Task: estimate the DFT-PBE result for hcp Gd (P63/mmc).
Answer: volume 33 Å³ per atom
When Gd (P63/mmc) is measured, the volume is 33.05 Å³/atom (106 K, diffraction).

Q: What does G0W0@PBE give for CsDyCdSe3 (Cmcm) (geometry optimized at the r²SCAN+rVV10 level) (remark: 4f levels left out)?
A: The calculated least direct gap is 3.42 eV.
In experiments on it, the band gap is 2.51 eV (single crystal, (001) face).

Task: estimate the MS2 result for Cr2AlC MAX phase.
Answer: bulk modulus 169 GPa
As measured, Cr2AlC (P63/mmc) has a bulk modulus of 166 GPa (compression in a diamond-anvil cell).

Task: estimate the BEEF-vdW result for scacchite (MnCl2) (R-3m).
Answer: lattice constant a 3.753 Å and lattice constant c 18.398 Å
As measured, it has a = 3.711 Å (hexagonal).

Task: estimate the B3LYP result for B33 HfPt.
Answer: lattice constant a 3.406 Å, lattice constant b 10.499 Å and lattice constant c 4.323 Å

Task: estimate the r2SCAN+D4 result for zabuyelite (Li2CO3).
Answer: static dielectric constant 5
Measurements on it find a static permittivity of 4.9 (291 K, at 0.2 MHz).

Q: What does RPBE give for RbAg2SbS4 (P3221) (remark: it relaxed far from the starting structure)?
A: The formation energy is -0.4 eV per atom.

Q: What does hybrid DFT (HSE06) give for cubic RbMnF3 (structure from r2SCAN with a Hubbard U correction) (remark: on the structure from r²SCAN+U)?
A: The electronic permittivity is 2.26.
In the lab, it shows an electronic permittivity of 2.09 (single crystal, infrared reflectivity at room temperature).

Task: estimate the MS2 result for perovskite TbScO3 (remark: 4f levels left out).
Answer: calculated band gap 5.0 eV
Measurements on TbScO3 (Pnma) find a band gap of 5.61 eV (film, ellipsometry).

Task: estimate the B3LYP result for LuNiSi3 (Cmmm).
Answer: volume 16 Å³ per atom

Task: estimate the B3LYP result for chalcopyrite LiInTe2 (I-42d).
Answer: calculated least direct gap 2.40 eV
In experiments on it, the band gap is 1.46 eV (chalcopyrite).

Task: estimate the r2SCAN+D3 result for Ti5Ge3 (P63/mcm).
Answer: formation energy -0.8 eV per atom
Measurements on it find a formation enthalpy of -558 kJ/mol (give or take 0.052, by the third law with an estimated entropy, at 298 K, by Knudsen effusion mass spectrometry).